{"formula": "cubic In32C", "sg": "Pm-3m", "case": "ISPIN = 1", "xc": "r2SCAN", "atomic volume [A^3/atom]": 25.7}
{"formula": "tetragonal Hf2N", "sg": "P42/mnm", "case": "(111) facet", "xc": "RPA, on RPBE's structures", "CO adsorption energy (RPA) [eV]": -3.52}
{"formula": "triclinic Y11NbF36", "sg": "P1", "xc": "r2SCAN", "modulus of rigidity (G) [GPa]": 53, "E-modulus [GPa]": 140}
{"formula": "Ta3O6N", "sg": "Cm", "xc": "a search for surface states (r²SCAN)", "calculated energy depth to which empty surface states extend into the bandgap [eV]": 0.00, "calculated extension of filled surface states into the gap from the valence band edge [eV]": 0.67, "calculated energy range of the band gap covered by surface states [eV]": 0.67}
{"formula": "tetragonal In2GeTe4", "sg": "I-4", "xc": "derived from a search for surface states (r²SCAN+rVV10)", "remark": "the crystal distorts in a learned potential", "fraction of the bulk semilocal band gap retained at the surface [%]": 0.00}
{"formula": "tetragonal NaMgSb", "sg": "P4/nmm", "xc": "r2SCAN", "atomic volume [A^3/atom]": 27.4, "experiment": "volume 27.57 Å³/atom (diffraction)"}
{"formula": "monoclinic CaH2P2O7", "sg": "C2/c", "xc": "an estimate of Ce³⁺'s light (r²SCAN+U ΔSCF and a learned potential's force constants)", "estimated Stokes shift for trivalent cerium [eV]": 0.20, "estimated FWHM of each of the two Ce³⁺ emission bands at 300 K [meV]": 189}
{"formula": "La5Ge3N", "sg": "Pnma", "xc": "r²SCAN+rVV10", "crystallographic density Dx [g/cc]": 6.51, "energy relative to the most stable decomposition products [meV/atom]": 22, "cohesive energy [eV per atom]": 5.33, "density of states at the Fermi level [per eV per atom]": 0.13}
{"formula": "cubic Pd3Se4", "sg": "Fd-3m", "xc": "r²SCAN+rVV10", "crystallographic density Dx [g/cc]": 7.29, "energy relative to the most stable decomposition products [meV/atom]": 35, "cohesive energy [eV per atom]": 3.77, "density of states at the Fermi level [per eV per atom]": 0.45}
{"formula": "double perovskite Cs2BiCuCl6", "sg": "Fm-3m", "xc": "r²SCAN+rVV10", "crystallographic density Dx [g/cc]": 4.42, "energy relative to the most stable decomposition products [meV/atom]": 3, "cohesive energy [eV per atom]": 3.22}
{"formula": "NaCu3Se2", "sg": "C2/m", "xc": "r²SCAN+rVV10", "crystallographic density Dx [g/cc]": 5.78, "energy relative to the most stable decomposition products [meV/atom]": 33, "cohesive energy [eV per atom]": 3.59}
{"formula": "CaIn2Se4", "sg": "Cccm", "xc": "r²SCAN+rVV10", "atomic volume [A^3/atom]": 27.3}
{"formula": "orthorhombic CaMoO3", "sg": "Pnma", "case": "(100) facet", "xc": "PBEsol", "electron work function [eV]": 3.39}
{"formula": "cubic AsTe", "sg": "Fm-3m", "xc": "r²SCAN+rVV10", "magnetization M [μ_B/atom]": 0.00}
{"formula": "tetragonal CeSbS", "sg": "P4/nmm", "xc": "r²SCAN+rVV10", "crystallographic density Dx [g/cc]": 6.39, "energy relative to the most stable decomposition products [meV/atom]": -76, "cohesive energy [eV per atom]": 5.14, "density of states at the Fermi level [per eV per atom]": 0.14}
{"formula": "defect chalcopyrite CdGa2Se4", "xc": "the study of doping limits (r²SCAN+rVV10, against HSE06's band edges)", "n-type doping limit below the CBM [eV]": 0.22, "p-type pinning level E_pin − E_VBM [eV]": 0.61}
{"formula": "Hf3Ru3GeAs2", "sg": "P-62m", "xc": "r2SCAN", "atomic volume [A^3/atom]": 16.1}
{"formula": "orthorhombic Tl2Cu2GeSe4", "sg": "Fmm2", "xc": "r²SCAN+rVV10", "atomic volume [A^3/atom]": 23.3}
{"formula": "tetragonal BeAl2SiN4", "sg": "I-42m", "case": "neutral vacancy on the N sublattice (VN), N-rich regime", "xc": "r2SCAN", "energy of formation [eV]": 5.89}
{"formula": "hexagonal Hf3PbC2", "sg": "P63/mmc", "xc": "r2SCAN", "magnetization M [μ_B/atom]": 0.00}
{"formula": "cubic TaGe", "sg": "P213", "case": "compare: mixture", "xc": "LDA against the same mixture relaxed again", "LDA decomposition energy (compound minus competing-phase mixture) [meV/atom]": -23}
{"formula": "α-Mg2C3", "case": "(001) facet", "xc": "r2SCAN", "specific surface energy [J/m2]": 1.15}
{"formula": "m-LaVO4", "case": "(110) facet", "xc": "r2SCAN", "ionization potential [eV]": 7.35}
{"formula": "orthorhombic Nd3BiTe2", "sg": "Cmmm", "xc": "r²SCAN+rVV10", "remark": "4f levels left out", "calculated band gap [eV]": 0.00}
{"formula": "MgGeAs2", "sg": "I-42d", "case": "C on As's site", "xc": "derived from HSE06, and from a hydrogen-like model (on r²SCAN+rVV10's band mass), and from the study of a defect (r²SCAN+rVV10, against HSE06's band edges)", "defect formation energy of ionised carbon at the valence band edge [eV]": 3.02}
{"formula": "Hf2BN", "sg": "Cmcm", "xc": "PBEsol", "magnetization M [μ_B/atom]": 0.00}
{"formula": "CaAl2Si2-type BaCd2As2", "xc": "r²SCAN+rVV10", "crystallographic density Dx [g/cc]": 6.25, "energy relative to the most stable decomposition products [meV/atom]": -87, "cohesive energy [eV per atom]": 3.00}
{"formula": "Tl2WO4", "sg": "P-3m1", "case": "(0001) surface", "xc": "r2SCAN", "remark": "may be polar", "specific surface energy [J/m2]": 0.36}
{"formula": "triclinic Ta7Nb8C16Po", "sg": "P-1", "xc": "r2SCAN", "incompressibility [GPa]": 301}
{"formula": "spinel Co3S4", "xc": "BEEF-vdW", "ΔEf [eV per atom]": -0.39, "experiment": "formation enthalpy -347.5 kJ/mol (linnaeite, 298 K)"}
{"formula": "monoclinic Ag3Sc(PO4)2", "sg": "C2/m", "xc": "DD-r²SCANH with spin-orbit coupling", "calculated band gap [eV]": 4.52}
{"formula": "YAu6Si2", "sg": "P4/mmm", "xc": "r2SCAN", "incompressibility [GPa]": 131}